r2SCAN+rVV10 gives monoclinic Na2ZnSnO4 (#7) an energy of formation of -1.76 eV per atom.
r2SCAN+D4 predicts that orthorhombic GeSe (#29) has an energy of formation of -0.19 eV per atom. Experimentally, GeSe (Pnma) has a formation enthalpy of -50.3 kJ/mol (298.15 K, fluorine combustion calorimetry).
r2SCAN+rVV10 predicts that triclinic CuCdSnGeSiAs5 (#1) has an energy of formation of -0.10 eV per atom.
DFT-HSE06 predicts that RuB4 (P42/nmc) has an energy of formation of -0.09 eV per atom.
r2SCAN+U gives monoclinic LiNiO2 (#12) an energy of formation of -1.50 eV per atom. Experiment gives LiNiO2 (R-3m) a formation enthalpy of -593.2 kJ/mol, or -1.537 eV/atom (powder, 298 K, high-temperature oxide melt drop solution calorimetry).
DFT-r2SCAN gives Cu2BeSnSe4 (I-4) an energy of formation of -0.49 eV per atom.
DFT-r2SCAN predicts that rhombohedral Zr3BeB3N (#160) has an energy of formation of -1.12 eV per atom.
DFT-r2SCAN gives trigonal SrLa4Ti4O15 (#165) an energy of formation of -3.60 eV per atom.
DFT-PBEsol predicts that cubic V3Co2PN (#227) has an energy of formation of -0.90 eV per atom.
DFT-PBEsol gives cubic Sc4Ru3Sn (#229) an energy of formation of -0.51 eV per atom.
DFT-r2SCAN gives orthorhombic Li3Ti4O8 (#25) an energy of formation of -2.96 eV per atom.
r2SCAN+rVV10 gives orthorhombic Sr2NdO3 (#71) an energy of formation of -3.00 eV per atom.